{"compound": "trigonal ordered Ge0.25Si0.75", "space_group": "P3m1, no. 156", "method": "PBEsol", "lowest optical phonon at the zone centre (negative if imaginary) [cm⁻¹]": 80.54}
{"compound": "rhombohedral ordered Mg0.2Zn0.8O", "space_group": "R3m, no. 160", "method": "PBEsol", "calculated smallest direct gap [eV]": 0.889, "observed": "Mg0.2Zn0.8O (alloy, Fm-3m): smallest direct gap 4.73 eV (film, abstract says band gap)"}
{"compound": "tetragonal Pb4Sb2O", "space_group": "I4/mmm, no. 139", "method": "LAK", "remark": "doubtful: it includes the strain energy of another functional's geometry", "formation energy [eV per atom]": -0.28}
{"compound": "Al3Ga5N8", "space_group": "Pmm2", "method": "r²SCAN", "hole mass (harmonic mean over directions) [m_e]": 0.452}